First-principles data

Crystal & Space group & System & Functional & Remark & Result & expt. \\
\hline
In2Ga3P2As3 & Imm2 & at 4 GPa & r2SCAN meta-GGA & - & computed minimum direct band gap 1.082 eV & - \\
PbSe & - & two-dimensional structure & DFT-LDA & - & CBM depth below vacuum 3.46 eV & - \\
MgSnGe₂Sb₄ & Cm & +3% uniaxial strain along [010], other dimensions held & DFT-LDA & doubtful & strain energy per atom 7.230 meV atom⁻¹ & - \\
CaF2-type CoSi₂ & - & - & optB88-vdW & - & elastic stiffness coefficient c44 79.72 GPa & C44 = 84 GPa (single crystal, 298 K, ultrasonic) \\
RuNiSi₂ & P4/mmm & - & GGA-PBE & - & formation energy -0.45 eV/atom & - \\
FeNbSe₄ & Cm & +1% biaxial strain in the (100) plane, other dimensions held & PBE+D3(BJ) & - & N(E_F) 0.313 states/eV per atom; strain energy per atom 2.173 meV atom⁻¹; average in-plane stress (tensile positive) 1.754 GPa & - \\
PbZnTe₂ & I4/mcm & - & LDA (VWN) & - & DOS within ~0.2 eV of E_F 0.506 states/eV per atom & - \\
TlAg₃Se₂ & C2/m & -2.4% biaxial strain in the (001) plane & r2SCAN meta-GGA & - & V/N 23.7 Å3/atom & - \\
Pb₂TiSnO₆ & Pmm2 & - & MACE-MPA-0 (machine-learned potential) & - & V/N 13.7 Å3/atom & - \\
hexagonal LiIO₃ & - & +3% uniaxial strain along [0001], other dimensions held & GGA-PBEsol & - & strain energy per atom 1.553 meV atom⁻¹; longitudinal stress in uniaxial tension (+) or compression (−) 1.681 GPa & - \\
In₃GaN₃Sb & Pmm2 & - & GGA-PBEsol & - & formation energy 0.06 eV/atom & - \\
PdAu₇ & Cmmm & - & GGA-PBE & - & DOS within ~0.2 eV of E_F 0.323 states/eV per atom & - \\
PdPt₃Si₄ & Pm & - & rSCAN & - & DOS within ~0.2 eV of E_F 0.229 states/eV per atom & - \\
Hf2ZrTiS8 & P2/m & - & r2SCAN+rVV10 & doubtful & electron band mass 0.77 m₀ & - \\
AlN & F-43m & +1.6% biaxial strain in the (110) plane & GGA-PBE & - & V/N 10.9 Å3/atom & unstrained AlN (P63mc): volume = 10.43 Å³/atom (diffraction) \\
Sc₆Ni₇Al₁₆ & Fm-3m & - & GGA-PBE & - & formation energy -0.61 eV/atom & - \\